Formula; Space group; Case; Method; Result; lab value
As₄Te₅; P2₁/m; -; HSE06+D3; calculated lowest direct band-gap energy E_dir 1.545 eV; -
wurtz-kesterite Ag₂ZnSiS₄; -; -; SCAN; calculated lowest direct band-gap energy E_dir 2.292 eV; optical gap 3.28 eV (at an unstated temperature, by diffuse reflectance spectroscopy)
MgHgZn2Te2Se2; P1; -; HSE06 hybrid DFT; "calculated lowest direct band-gap energy E_dir 1.691 eV; m_h* (harmonic average over directions) 0.300 m_0"; -
WSe₃O₁₂; C2; -1% [001] uniaxial strain; r2SCAN meta-GGA; calculated lowest direct band-gap energy E_dir 0.490 eV; -
ordered Zr₀.₅Ti₀.₅S₂; P2/m; +3% biaxial strain parallel to (100), zero out-of-plane strain; HSE06+D3; "calculated lowest direct band-gap energy E_dir 1.485 eV; energy relative to the unstrained structure 18.02 meV atom⁻¹; average in-plane stress (σ_xx + σ_yy)/2 (tensile > 0) 4.581 GPa"; -
Pb₄SnSe₂Te₃; R-3m; +2.25% biaxial strain parallel to (0001), zero out-of-plane strain; GW (G0W0 from r2SCAN); calculated lowest direct band-gap energy E_dir 0.787 eV; -
Cu₃TaS₃Te; R3m; +1% [1-100] uniaxial strain; HSE06 hybrid DFT; "calculated lowest direct band-gap energy E_dir 3.146 eV; m_h* (harmonic average over directions) 0.613 m_0; energy relative to the unstrained structure 0.234 meV atom⁻¹; σ (uniaxial, tension positive) 0.471 GPa"; -
alpha-Li₃N; -; (0001)-plane biaxial strain: +2%; DFT (PBEsol); calculated lowest direct band-gap energy E_dir 1.262 eV; -
Li₃NbO₄; C2/m; -; GW (G0W0 from r2SCAN); calculated lowest direct band-gap energy E_dir 4.395 eV; -
ordered Cd₀.₈Hg₀.₂S₀.₈Te₀.₂; Cm; -; HSE06 hybrid DFT; calculated lowest direct band-gap energy E_dir 1.000 eV; -
rock-salt RbF; Fm-3m; +1% uniaxial strain along [110]; HSEsol; calculated lowest direct band-gap energy E_dir 7.737 eV; unstrained RbF (Fm-3m): band gap 10.3 eV
alpha-Zn₃P₂; P4₂/nmc; (001)-plane biaxial strain: -3%; GW (G0W0 from r2SCAN); calculated lowest direct band-gap energy E_dir 0.747 eV; unstrained Zn3P2 (P42/nmc): band gap 1.5 eV
Ca₃N₂; P6₃/mmc; -; DSH; "calculated lowest direct band-gap energy E_dir 2.667 eV; median optical transition energy E_med 5.816 eV"; Ca3N2 (α, anti-bixbyite, Ia-3): band gap 1.55 eV
ordered BaNa₂SnSe₀.₅S₂.₅Te; Cm; -; HSE06 hybrid DFT; calculated lowest direct band-gap energy E_dir 2.876 eV; -
B2PAs; P3m1; +1.2% biaxial strain in the (0001) plane; GW (G0W0 from PBE); calculated lowest direct band-gap energy E_dir 3.004 eV; -
CaSiF₆; R-3; +1% [0001] uniaxial strain; HSE06 hybrid DFT; "calculated lowest direct band-gap energy E_dir 9.764 eV; median optical transition energy E_med 20.02 eV"; -
K₆Fe₂O₅; Cm; +0.8% [001] uniaxial strain; r2SCAN meta-GGA; calculated lowest direct band-gap energy E_dir 1.990 eV; -
W₂SnS₆; P3m1; (0001)-plane biaxial strain: -2%; HSE06+D3(BJ); calculated lowest direct band-gap energy E_dir 1.852 eV; -
thortveitite-type Mg₂As₂O₇; -; +2% [010] uniaxial strain; HSE06 hybrid DFT; "calculated lowest direct band-gap energy E_dir 5.340 eV; m_h* (harmonic average over directions) 1.370 m_0; median optical transition energy E_med 12.54 eV"; -
Cd₄Hf₃SnO₁₂; P-1; -; r2SCAN meta-GGA; calculated lowest direct band-gap energy E_dir 2.772 eV; -
ZnAl₄As₄Te; R3m; -; r2SCAN0; calculated lowest direct band-gap energy E_dir 3.143 eV; -
Ti₂SnPtS₈; P3m1; -2.4% biaxial strain parallel to (0001), zero out-of-plane strain; HSE06 hybrid DFT; calculated lowest direct band-gap energy E_dir 1.226 eV; -
PbNbNO₂; P4/mmm; under 6 GPa pressure; HSE06 hybrid DFT; calculated lowest direct band-gap energy E_dir 0.550 eV; -
BaBF5; Pmn21; +1.5% biaxial strain in the (001) plane, other dimensions held; HSE06 hybrid DFT; calculated lowest direct band-gap energy E_dir 9.674 eV; -